## Ba5In4Bi5 [P4nc]
r²SCAN+rVV10 results
average vacancy-set energy: 0.48 eV

## Zr5Sn3S [P63/mcm], (11-22) surface
r2SCAN meta-GGA results
work function: 3.9 eV

## TmNi2Ge2 [I4/mmm]
r2SCAN meta-GGA results
formation energy per atom: -0.7 eV per atom

## Zn2OS [I-42d]
r2SCAN meta-GGA results
V/N: 15 Å³/atom

## Bi16ZrO19(SO3)7(100) slab [P1]
r2SCAN meta-GGA results
surface energy σ: 0.4 J/m²

## CaGa2B2O7 [Cmcm], (001) surface
r2SCAN meta-GGA results
surface energy σ: 1.2 J/m²

## Cu21Ag19(001) slab [P1]
RPBE results
RPBE ΔE_ads(*H): 0.00 eV
*OH adsorption energy ΔE from RPBE: 0.27 eV
RPBE-calculated ΔE_ads(H) − ΔE_ads(OH): -0.28 eV

## La3LuSe6 [Pnnm]
HSE06 hybrid DFT results
computed minimum vertical gap between the valence and conduction bands: 1.07 eV
computed E_g^SOC: 0.98 eV
lab value: band gap 1.26 eV (powder, diffuse reflectance)